Calculated properties

We ran RPA, on RPBE's structures on a (0001) slab of Co3Pd (space group P63/mmc) and found that its RPA adsorption energy of H is -0.40 eV.
When AsGaGe2 (space group I-42d) is calculated with r2SCAN+rVV10, the calculated density is 5.25 g/cm3, the energy relative to competing phases is 174 meV atom⁻¹ and the cohesive energy is 3.60 eV/atom.
We ran DFT (r2SCAN) on N4NaSi6 (space group Cc) and found that its calculated density is 2.70 g/cm3, its energy relative to competing phases is 57 meV atom⁻¹ and its cohesive energy is 5.20 eV/atom.
When Fe13O20 (space group P21/c) (element: O) is calculated with r2SCAN+U, the O vacancy formation energy E_vac at the surface is 2.12 eV.
We ran DFT (r2SCAN) on a (110) slab of Cu4Ga3OsTe8 (space group P-4) (slab: large) and found that its r2SCAN-calculated hydrogen adsorption energy ΔE_H is -0.40 eV.
We ran DFT (PBEsol) on CoSiTa (space group Pnma) and found that its shear modulus G is 144 GPa and its Young's modulus (Y) is 362 GPa.
We ran hybrid DFT (HSE06) on BiKNa11Nb3O16 (space group C2) and found that its theoretical electronic band gap is 3.88 eV.
When InS6Sc8Se6 (space group C2/m) is calculated with DFT (r2SCAN), the average surface energy γ_avg of the Wulff particle is 0.20 J/m^2, the fraction of the Wulff shape covered by the predominant {hkl} family is 75 %, the flatness of the Wulff construction is 6.18, the elongation of the Wulff shape is 1 and the 5 nm particle formation energy is -1.879 eV/atom.
We ran optB86b-vdW on BeI32In8Sr3 (space group P1) and found that its calculated density is 4.49 g/cm3 and its energy relative to competing phases is 45 meV atom⁻¹.
We ran DFT (r2SCAN) on a (010) slab of AcNbO4 (space group Cc) and found that its ionisation energy is 6.49 eV.
We ran r2SCAN+rVV10 on arsenic sesquisulfide (space group Fd-3m) and found that its atomic volume is 31.9 Å³ per atom. Measurements on As4S6 (P21/c) find a volume of 23.14 Å³/atom (diffraction).
We ran DFT (r2SCAN) on Ba2LuH3O2 (space group Cccm) and found that its r2SCAN high-frequency relative permittivity is 4.11.